Calculated properties

## CoMn in Pm-3m
MS-B86bl results
net spin moment: 2.04 μB/atom

## CsRbAu2O4 in Amm2
r2SCAN results
remark: doubtful
hole eff. mass (directional harmonic avg.): 2.146 m_0

## Ti3GaC in Pm-3m
r2SCAN results
mean density of states in a window of roughly ±0.4 eV centred on EF: 0.630 states/eV per atom
shear modulus (VRH average): 103.6 GPa
Young's modulus (Voigt–Reuss–Hill average): 256.6 GPa
C11: 344.5 GPa
C12: 72.96 GPa
C44: 86.40 GPa

## MgPt2Ga in P4/mmm
PBEsol results
volume per atom: 14.8 Å^3/atom

## In3PSb2 in P3m1
LDA results
lowest zone-center optical phonon frequency (negative if imaginary): 31.02 cm⁻¹

## TiNbAlN in P-6m2
r2SCAN results
basal-plane ρe-ph at 300 K: 19.18 μΩ-cm
phonon-limited resistivity along the c axis at 300 K: 69.71 μΩ-cm
e-ph coupling constant: 0.382
electron mean free path at 300 K: 5.864 nm

## Mg5Li in P-62m
HSE06 results
remark: doubtful: it includes the strain energy of another functional's geometry
E_form: -0.03 eV per atom

## InS in Pnnm
r2SCAN results
volume per atom: 24.8 Å^3/atom
observed: volume = 23.29 Å³/atom (diffraction)